{"compound": "C1 N1 Ti2(1 1 0) surface", "space_group": "P4/mmm", "system": "12.9 Å thick film", "method": "GGA-PBE", "calculated band gap [eV]": 0.0}
{"compound": "Ni1 Pd1 Si2(1 0 0) surface", "space_group": "P21", "system": "13.5 Å thick film", "method": "r2SCAN meta-GGA", "calculated band gap [eV]": 0.0}
{"compound": "B1 F4 In1 Te1", "space_group": "F-43m", "system": "bromine dopant on a tellurium site (Br_Te), 1 out of 4", "method": "revPBE", "remark": "doubtful: the average over energy may be far from the value at the Fermi level itself, and can even change the other way", "density of states within about 0.4 eV of the Fermi level [states/eV per atom]": 0.135}
{"compound": "Sb2S3 (antimony(III) sulfide)", "space_group": "C2/m", "method": "PET-OMat-S+D3(BJ) (machine-learned potential)", "volume [Å³ per atom]": 24, "lab value": "Sb2S3 (Pnma): volume 24.36 Å³/atom (diffraction)"}
{"compound": "Pb2 S1 Se1", "space_group": "R-3m", "method": "GGA-PBE", "formation energy [eV per atom]": -0.6}
{"compound": "Heusler LiAg2Sn(1 1 0) surface", "space_group": "Fm-3m", "system": "4.6 Å thick film", "method": "GGA-PBEsol", "mean distance to the nearest neighbour [Å]": 2.777, "distance between the film's outermost nuclei [Å]": 2.885, "shortest distance between two atoms [Å]": 2.767}
{"compound": "Na6MnTe4", "space_group": "P63mc", "method": "GGA-PBEsol", "largest spin moment on one atom [μB]": 3.990}
{"compound": "Ge1 N4 Si2(0 1 0) surface", "space_group": "P21/m", "system": "7.5 Å thick film", "method": "GGA-PBEsol", "calculated band gap [eV]": 0.9}
{"compound": "Ge1 Si7 Ti4", "space_group": "C2", "method": "MS2", "density of states within about 0.4 eV of the Fermi level [states/eV per atom]": 0.345}
{"compound": "As1 Nb1 P1 V1", "space_group": "Imm2", "method": "GGA-PBE", "formation energy [eV per atom]": -0.7}
{"compound": "S4 Sn1 V1", "space_group": "C2/m", "method": "PBE+D3(BJ)", "mean spacing of the layers [Å]": 5.422}
{"compound": "Hf1 Si4 Ti1 W2", "space_group": "Pmm2", "system": "germanium dopant on a silicon site (Ge_Si) (next to 2 Hf, 6 Si, 1 Ti and 3 W), x_Ge = 6.25%", "method": "r2SCAN meta-GGA", "remark": "doubtful: the cells may differ in a second way, such as a distortion that only some of them made, so their differences needn't come from the stated change", "lattice constant a [Å]": 3.041, "lattice constant b [Å]": 7.823, "lattice constant c [Å]": 5.248, "mean distance from the doped site to its 12 nearest neighbours [Å]": 2.861, "change in volume per atom [%]": 0.483}